Simulation summary

GeSb₂Se₄ in R3m, No. 160 by rev-vdW-DF2 => volume 26.0 Å³ per atom
ZrSnN₂Cl₂, atomically thin sheet by HSE => calculated band gap 2.52 eV
ZnCdGeSiO₆ in Pc, No. 7 by MACE-MPA-0 (machine-learned potential) => volume 9.7 Å³ per atom
ZrCuSiP in P4/nmm, No. 129, neutral Hᵢ, 32-atom supercell by GGA-PBEsol => density of states within about 0.4 eV of the Fermi level 0.203 states/eV per atom
zincblende cadmium selenide, (110) slab, t_film = 4.3 Å by GGA-PBEsol => electron affinity 3.84 eV [lab value: CdSe (P63mc): electron affinity = 4.95 eV (approximate value)]
TlBiSeTe in R3m, No. 160, Sb_{Te}, on 1 of 7 sublattice sites by GGA-PBEsol => calculated widest gap near the Fermi level 0.298 eV, calculated gap between filled and empty levels 0.000 eV
Nb₂WMoS₈ in Pmm2, No. 25, Bi_{Nb} (site 1 of 2), with 12.5% bismuth by rev-vdW-DF2 => density of states within about 0.4 eV of the Fermi level 0.412 states/eV per atom
GST-225 in Cm, No. 8, In_{Ge} (site 2 of 2), on 1 of 8 sublattice sites by PET-OMat-S (machine-learned potential) => substitution energy -0.34 eV
ordered In₀.₂₅Ga₀.₇₅Se in P3m1, No. 156, neutral V_{In}, 32-atom simulation cell, -1% equibiaxial strain parallel to (0001) by HSE => net spin moment of the cell 1 μB, largest spin moment on one atom 0.231 μB
Cd₂ZnSeSTe in Pmm2, No. 25, neutral V_{Zn} (next to 2 S and 2 Te), 24-site supercell, all Δμ = 0 relative to the elemental phases by GGA-PBE => formation energy 2.69 eV
3R-copper indium oxide by PET-MAD-S 1.6 (machine-learned potential) => volume 13.7 Å³ per atom [lab value: volume = 13.60 Å³/atom (diffraction)]
InGa₂AlO₆ in R3, No. 146, Pb_{In}, on 1 of 4 sublattice sites by DFT-LDA => lattice constant a 5.065 Å, lattice constant c 13.54 Å, mean distance from the doped site to its 6 nearest neighbours 2.290 Å, change in volume per atom 1.581 %
zirconium dioxide, film with its surfaces parallel to the (010) planes, ca. 10 Å thick by DFT-LDA => ionization potential 7.44 eV
FeCrSi2 in P21, (001) surface, 4.5 Å film by GGA-PBEsol => work function 4.70 eV
CdZn2O3 in P3m1, neutral Zn vacancy (site 2 of 2), 24-atom cell, from the pure elements by GGA-PBE => formation energy 5.46 eV
Zn2SSe in R3m, neutral Zn vacancy (next to 3 S and 1 Se), 28-atom cell, from the pure elements by r²SCAN => formation energy 4.13 eV
HfZr₂S₆ in P3̄m1, No. 164, neutral Oᵢ, 36-atom supercell by HSE06@PBE => calculated widest gap near the Fermi level 1.616 eV, calculated gap between filled and empty levels 1.616 eV
Ba₃SrIn₄O₁₀ in P1, No. 1 by SevenNet-0 (machine-learned potential) => bulk modulus 93 GPa
ordered CdS₀.₂Te₀.₈ in Imm2, No. 44 by PBE+D3 (remark: doubtful: it includes the strain energy of another functional's geometry) => formation energy -0.47 eV per atom
MnS2 in P-1 by DFT-LDA (remark: doubtful: it includes the strain energy of another functional's geometry) => formation energy -0.79 eV per atom [lab value: MnS2 (hauserite, Pa-3): formation enthalpy = -223.8 kJ/mol (298.15 K)]
ordered Ga₀.₂Al₀.₈, film with its surfaces parallel to the (001) planes, parent-cubic {311} orientation, with a thickness of about 12 Å by DFT-LDA (remark: doubtful) => density of states within about 0.2 eV of the Fermi level 0.336 states/eV per atom
YPtBi in F-43m, (110) surface, 11.9 Å film by HSE (remark: doubtful: the step to a band edge, which was taken from another method's bands, may not hold here) => electron affinity 3.66 eV
Pb₂CGe in R3m, No. 160 by GGA-PBEsol => density of states within about 0.2 eV of the Fermi level 0.393 states/eV per atom, mean Fermi velocity 8.812 10⁵ m/s
WSiC2 in R3m by GGA-PBE => density of states within about 0.4 eV of the Fermi level 0.403 states/eV per atom
antimony(III) telluride in R3̄m, No. 166, atomically thin sheet, layer count 1 by HSE => electron affinity 4.08 eV
Co3NiSi8 in Pmmm, Ga substituting for Si (next to 4 Co), 1 in 16 by r²SCAN => density of states within about 0.4 eV of the Fermi level 0.278 states/eV per atom
ordered CdS₀.₅Se₀.₅ in P3m1, No. 156, (112̄0) slab, t_film = 8.4 Å by rVV10 => calculated smallest direct gap 1.591 eV
PdAl₂, film with its surfaces parallel to the (111) planes, ca. 14 Å thick by GGA-PBEsol (remark: doubtful) => density of states within about 0.2 eV of the Fermi level 0.408 states/eV per atom
WSO2 in P4/mmm by r²SCAN => density 6.039 g/cm³, mean distance to the nearest neighbour 2.014 Å, mean distance from O to its 2 nearest neighbours 1.895 Å, mean distance from S to its 2 nearest neighbours 2.372 Å
ZrNbCN in P4/mmm, No. 123, B_{C}, at a (001) biaxial strain of +3.6% (ordered structure's axes), site fraction 1/8 by GGA-PBEsol => substitution energy -0.05 eV
ScRu, film with its surfaces parallel to the (110) planes, thickness ~9 Å, Hf replacing the outermost Sc atoms by GGA-PBE (remark: doubtful: the average over energy may be far from the value at the Fermi level itself, and can even change the other way) => density of states within about 0.2 eV of the Fermi level 0.939 states/eV per atom
ordered Mg₀.₅Cd₀.₅S in P3m1, No. 156, neutral Cd_{Mg}, 36-site supercell, all Δμ = 0 relative to the elemental phases by PET-OMat-S (machine-learned potential) => formation energy 1.54 eV